Crystal  Symmetry  Case  Theory  Remark  Result  experimental value
AlGa2N3  P3m1  biaxially strained by +2% in the (0001) plane  B3LYP  -  theoretical energy gap 3.85 eV  AlGa2N3 (alloy, P63mc): band gap = 4.09 eV (film, photoluminescence peak)
inverse perovskite InSc3N  -  -  PET-MAD-S 1.6 (machine-learned potential)  -  enthalpy of formation -1.29 eV atom⁻¹  -
B2 MoW  -  -  DFT-r2SCAN  doubtful  average electron speed at the Fermi level 6.031 10⁵ m/s  -
PtZrGe  F-43m  uniaxially strained by -3% along [110]  PW91  -  E_strained − E_unstrained 9.125 meV atom⁻¹; uniaxial stress (tension positive) -4.765 GPa  -
ZnMgO2  P4/mmm  biaxially strained by +0.8% in the (110) plane  DFT-PBEsol  -  frequency of the lowest Γ-point optical mode (negative values denote imaginary frequencies) 174.6 cm-1; orientation-averaged phonon thermal conductivity at 300 K 15.76 W/m·K; κ_L perpendicular to c at 300 K 16.31 W/m·K; lattice thermal conductivity κ_L along c at 300 K 14.66 W/m·K; average lattice thermal conductivity of the isotopically pure crystal at 300 K 16.14 W/m·K  -
zinc-blende CdTe  F-43m  at 3 GPa  DFT-r2SCAN  -  a-axis lattice constant 6.421 Å; calculated density 6.023 g/cm³; mean nearest-neighbour distance 2.780 Å; minimum first-shell coordination distance d_min of Te 2.780 Å; longest center-to-vertex distance in the Te coordination polyhedron 2.780 Å; volumetric change -6.154 %  CdTe (cubic, F-43m) at ambient pressure: density = 5.86 g/cm³; CdTe (sphalerite, F-43m) at ambient pressure: a = 6.477 Å (298 K)
Rb  Im-3m  -  DFT-r2SCAN  -  cell volume per atom 94.7 Å3/atom  volume = 88.23 Å³/atom (77 K, diffraction)
hexagonal close-packed Os  -  -  DFT-r2SCAN  -  DOS within ~0.2 eV of E_F 0.578 states/eV per atom; average electron speed at the Fermi level 8.158 10⁵ m/s  -
Zn2STe  R3m  -1% uniaxial strain along [0001]  PBE+U  -  cell volume per atom 24.2 Å3/atom  -
TaVC2  P-6m2  -  DFT-PBEsol  -  frequency of the lowest Γ-point optical mode (negative values denote imaginary frequencies) 253.7 cm-1  -
LaAgSb2  P4/nmm  -  PET-OMAD-S (machine-learned potential)  without LO-TO splitting  highest optical phonon frequency at Γ 151 cm-1  highest zone-centre phonon = 151 cm⁻¹ (single crystal, 295 K, Raman)
Al2CGe  P6_3/mmc  -  DFT-r2SCAN  -  stiffness matrix element C44 37.28 GPa; Poisson's ratio (Voigt–Reuss–Hill average) 0.258; polycrystalline P-wave velocity 7.234 km s⁻¹; S-wave velocity of the polycrystalline material 4.129 km s⁻¹; θ_D from the mean sound velocity 579.5 K  -
NaN3  R-3m  biaxially strained by -1.6% in the (0001) plane  DFT-PBEsol  without LO-TO splitting  highest optical phonon frequency at Γ 2262 cm-1  -
fluorite-type LaH2  Fm-3m  biaxially strained by +3% in the (001) plane  DFT (LDA)  -  cell volume per atom 14.6 Å3/atom  unstrained LaH2 (Fm-3m): volume = 15.09 Å³/atom (diffraction)
AlInP2  R-3m  -  AM05  -  cell volume per atom 18.1 Å3/atom  -
CsCl-type GaCo  -  -  DFT-PBEsol  -  bulk modulus K 202 GPa  -
NaCl-type ZrB  Fm-3m  on the lattice of ZrC  DFT-PBE  -  DOS within ~0.2 eV of E_F 0.526 states/eV per atom; average electron speed at the Fermi level 6.858 10⁵ m/s  -
MgZnTe2  P-4m2  +1% biaxial strain in the (001) plane  MS2  -  theoretical minimum vertical band gap 1.909 eV  -
LiI  P6_3mc  [11-20]–[0001] shear strain: +1.5%  DFT-r2SCAN  -  longest center-to-vertex distance in the I coordination polyhedron 2.775 Å  -
AlCu  P-6m2  -  DFT (LDA)  -  bulk resistivity × MFP, basal plane 12.54 10⁻¹⁶ Ω m²; c-axis resistivity–mean free path product 12.22 10⁻¹⁶ Ω m²  -
RhMoWTa  F-43m  -  WC  -  DOS within ~0.2 eV of E_F 1.214 states/eV per atom; average electron speed at the Fermi level 3.154 10⁵ m/s  -
AlB2-type TiB2  -  biaxially strained by -1.5% in the (0001) plane  DFT-PBEsol  -  cell volume per atom 8.2 Å3/atom  unstrained TiB2 (P6/mmm): volume = 8.55 Å³/atom (diffraction)
rocksaline MoMgN2  -  P = 4 GPa  DFT-PBEsol  without LO-TO splitting  highest optical phonon frequency at Γ 795 cm-1  -
α-MoB2  -  -  DFT-r2SCAN  -  cell volume per atom 8.7 Å3/atom  volume = 8.14 Å³/atom (diffraction)